Computed values

MnCoAl2 [P4/mmm], -1.2% biaxial strain in the (110) plane by DFT-PBEsol => unit-cell edge length a 4.074 Å, lattice parameter c 2.801 Å, mass density 5.996 g/cm^3, average nearest-neighbor distance 2.472 Å, shortest Al nearest-neighbour distance 2.472 Å, distance from Al to its farthest first-shell neighbor 2.472 Å
PbSe, sheet by DFT-PBEsol => unit-cell edge length a 4.328 Å, average nearest-neighbor distance 2.793 Å, distance between the outermost atomic planes 2.842 Å, shortest Pb nearest-neighbour distance 2.793 Å, distance from Pb to its farthest first-shell neighbor 3.060 Å
CaZrO3 [P3m1], -2% biaxial strain in the (0001) plane by DFT (LDA) => unit-cell edge length a 3.455 Å, lattice parameter c 5.724 Å, mass density 5.032 g/cm^3, average nearest-neighbor distance 2.116 Å, shortest O nearest-neighbour distance 2.000 Å, distance from O to its farthest first-shell neighbor 2.590 Å [experiment: unstrained CaZrO3 (perovskite type, Pnma): density = 4.621 g/cm³ (X-ray cell volume)]
Ni6GaSn [P-6m2], +3.6% biaxial strain in the (0001) plane by DFT-PBE => unit-cell edge length a 5.402 Å, lattice parameter c 4.057 Å, mass density 8.757 g/cm^3, average nearest-neighbor distance 2.543 Å, shortest Ni nearest-neighbour distance 2.527 Å, distance from Ni to its farthest first-shell neighbor 2.865 Å
LaLuAl2O6 [I-42m] by DFT (LDA) => unit-cell edge length a 5.199 Å, lattice parameter c 7.477 Å, mass density 7.622 g/cm^3, average nearest-neighbor distance 1.974 Å
Na2ZnS2 [Ibam] by DFT-PBE => unit-cell edge length a 6.466 Å, b-axis length 11.18 Å, lattice parameter c 5.972 Å, mass density 2.701 g/cm^3, average nearest-neighbor distance 2.544 Å
KYHf2O6 [Amm2] by DFT-r2SCAN => unit-cell edge length a 8.183 Å, b-axis length 5.706 Å, lattice parameter c 5.841 Å, mass density 7.074 g/cm^3, average nearest-neighbor distance 2.131 Å
ScAlO3 [Cm], -1.5% biaxial strain in the (100) plane by DFT-PBEsol => unit-cell edge length a 12.74 Å, b-axis length 3.063 Å, lattice parameter c 5.825 Å, mass density 3.635 g/cm^3, average nearest-neighbor distance 1.860 Å, shortest Al nearest-neighbour distance 1.788 Å [experiment: unstrained ScAlO3 (perovskite, Pnma): density = 4.28 g/cm³]
Pd2GeSi [Pmc21] by DFT-PBEsol => unit-cell edge length a 3.518 Å, b-axis length 6.146 Å, lattice parameter c 5.620 Å, mass density 8.568 g/cm^3, average nearest-neighbor distance 2.452 Å
NiWO4 [P2/c], spins ferromagnetic by DFT-r2SCAN => unit-cell edge length a 4.586 Å, b-axis length 5.663 Å, lattice parameter c 4.919 Å, mass density 7.968 g/cm^3, average nearest-neighbor distance 1.883 Å, cell angle beta (conventional cell) 90.06 ° [experiment: NiWO4 (monoclinic wolframite, P2/c): a = 4.599, c = 4.907 Å (diffraction, on the paper's own axes)]
W2MoS6, sheet, +2.4% uniaxial strain along a shortest lattice vector by DFT-PBEsol => unit-cell edge length a 3.220 Å, b-axis length 16.25 Å, average nearest-neighbor distance 2.390 Å, distance between the outermost atomic planes 3.112 Å, shortest W nearest-neighbour distance 2.384 Å, distance from W to its farthest first-shell neighbor 2.412 Å
NiClI, sheet by DFT-PBEsol => unit-cell edge length a 3.662 Å, average nearest-neighbor distance 2.497 Å, distance between the outermost atomic planes 2.765 Å
ferroelectric LiTaO3 [R3c], -1.5% uniaxial strain along [11-20] by DFT-PBE => unit-cell edge length a 5.182 Å, lattice parameter c 13.97 Å, mass density 7.296 g/cm^3, average nearest-neighbor distance 1.942 Å, shortest Ta nearest-neighbour distance 1.914 Å, distance from Ta to its farthest first-shell neighbor 2.110 Å [experiment: unstrained LiTaO3 (3m, R3c): density = 7.45 g/cm³ (single crystal); unstrained LiTaO3 (R3c): a = 5.154, c = 13.783 Å (single crystal)]
Li6V2CrF18 [C2/m] by PBE+U => unit-cell edge length a 15.10 Å, b-axis length 8.653 Å, lattice parameter c 4.544 Å, cell angle beta (conventional cell) 90.60 °
ZrTiS2Se2 [Pm], +2.4% biaxial strain in the (100) plane by PBE+D3(BJ) => unit-cell edge length a 5.713 Å, b-axis length 3.641 Å, lattice parameter c 6.308 Å, mass density 4.571 g/cm^3, average nearest-neighbor distance 2.510 Å, shortest Se nearest-neighbour distance 2.580 Å
kesterite Cu2ZnGeSe4, -0.75% biaxial strain in the (001) plane by DFT-PBEsol => unit-cell edge length a 5.530 Å, lattice parameter c 11.18 Å, mass density 5.644 g/cm^3, average nearest-neighbor distance 2.388 Å, shortest Se nearest-neighbour distance 2.372 Å, distance from Se to its farthest first-shell neighbor 2.434 Å [experiment: unstrained Cu2ZnGeSe4 (I-4): a = 5.608, c = 11.037 Å; unstrained Cu2ZnGeSe4 (tetragonal stannite, I-42m): density = 5.5 g/cm³ (observed)]
GdRu2B2 [Fddd] by PBE+U => unit-cell edge length a 6.596 Å, b-axis length 9.006 Å, lattice parameter c 9.830 Å
AlB3N4 [P-4m2], -1.5% biaxial strain in the (110) plane by DFT-r2SCAN => unit-cell edge length a 2.664 Å, lattice parameter c 7.649 Å, mass density 3.533 g/cm^3, average nearest-neighbor distance 1.615 Å, shortest Al nearest-neighbour distance 1.799 Å, distance from Al to its farthest first-shell neighbor 1.799 Å
In2PAs [Pmn21] by DFT-PBE => unit-cell edge length a 4.283 Å, b-axis length 8.584 Å, lattice parameter c 6.052 Å, mass density 5.008 g/cm^3, average nearest-neighbor distance 2.599 Å, shortest In nearest-neighbour distance 2.579 Å
Ti4Mo2CN [P-3m1] by DFT-r2SCAN => unit-cell edge length a 2.934 Å, lattice parameter c 14.29 Å, mass density 6.380 g/cm^3, average nearest-neighbor distance 2.287 Å
IrCo3GeSi3 [R3], at 6 GPa by DFT-PBEsol => unit-cell edge length a 6.325 Å, lattice parameter c 7.859 Å, mass density 9.622 g/cm^3, average nearest-neighbor distance 2.333 Å, shortest Si nearest-neighbour distance 2.322 Å, distance from Si to its farthest first-shell neighbor 2.908 Å
CoPt3Ni2 [C2/m], -1.5% biaxial strain in the (001) plane by DFT-PBEsol => unit-cell edge length a 8.422 Å, b-axis length 2.633 Å, lattice parameter c 7.574 Å, mass density 16.44 g/cm^3, average nearest-neighbor distance 2.567 Å, shortest Pt nearest-neighbour distance 2.560 Å
InB2N3 [Cm] by DFT-PBE => unit-cell edge length a 4.808 Å, b-axis length 8.255 Å, lattice parameter c 3.577 Å, mass density 4.470 g/cm^3, average nearest-neighbor distance 1.570 Å, cell angle beta (conventional cell) 110.9 °
YSc4InN6 [Amm2] by DFT-r2SCAN => unit-cell edge length a 4.616 Å, b-axis length 11.33 Å, lattice parameter c 6.569 Å, mass density 4.522 g/cm^3, average nearest-neighbor distance 2.155 Å, shortest In nearest-neighbour distance 2.221 Å